GGA-PBE predicts that Y6ScInN8 (space group P2/m) (+0.5% (001) biaxial strain) has an orientationally averaged effective hole mass (harmonic average) of 0.439 mₑ, an elastic strain energy of 0.731 meV per atom and a mean in-plane normal stress in the tension-positive convention of 1.799 GPa. GGA-PBEsol gives TaNb2WC4 (space group Pmm2) ((001)-plane biaxial strain: +4.5%, cell clamped out of plane) a calculated band gap of 0.00 eV. r²SCAN predicts that SnSi7C8 (space group P3m1) (-1.2% (0001) biaxial strain) has an orientationally averaged effective hole mass (harmonic average) of 0.603 mₑ, an elastic strain energy of 5.689 meV per atom and a mean in-plane normal stress in the tension-positive convention of -7.077 GPa. GGA-PBEsol gives AuIn3As2Se2 (space group P-4m2) an average volume per atom of 27.7 Å³/atom. r²SCAN gives C15 CaAl2 a density of states N(E) averaged over approximately E_F ± 0.2 eV of 0.403 states/eV per atom. GGA-PBEsol predicts that rock salt scandium monosulfide (space group Fm-3m) (-0.75% (110) biaxial strain) has a lowest optical phonon frequency at Γ (imaginary shown as negative) of 325.4 cm⁻¹. r2SCAN+D3(BJ) gives lanthanum copper oxyselenide (space group P4/nmm) (-0.5% (110) biaxial strain) an average volume per atom of 17.7 Å³/atom. When unstrained LaCuOSe (P4/nmm) is measured, the volume is 18.19 Å³/atom (diffraction). GGA-PBEsol predicts that α-cesium chloride (space group Pm-3m) has a calculated E_g^dir of 4.816 eV. Measurements on it find a band gap of 8.3 eV. r²SCAN gives Ge5Se4Te (space group C2/m) a distance from germanium to the closest atom in its first coordination shell of 2.689 Å. GGA-PBE predicts that Mg2ZnO3 (space group P-3m1) (-3.6% [0001] uniaxial strain, lateral dimensions fixed) has a lowest optical phonon frequency at Γ (imaginary shown as negative) of 150.7 cm⁻¹, a relative permittivity ε_r (electronic contribution, averaged over directions) of 3.677 and a n_avg (long-wavelength limit, mean over directions) of 1.918. GGA-PBE gives CrMoN2 (space group P-3m1) (P-3m1 order with 25% unlike pairs) (remark: doubtful: the cells may differ in a second way, such as a distortion that only some of them made, so their differences needn't come from the stated change) a density of states N(E) averaged over approximately E_F ± 0.4 eV of 0.701 states/eV per atom and an energy relative to the ordered Cc structure of -4.225 meV per atom. GGA-PBEsol predicts that TaSnS2 (space group P63/mmc) has a density of states N(E) averaged over approximately E_F ± 0.2 eV of 0.269 states/eV per atom.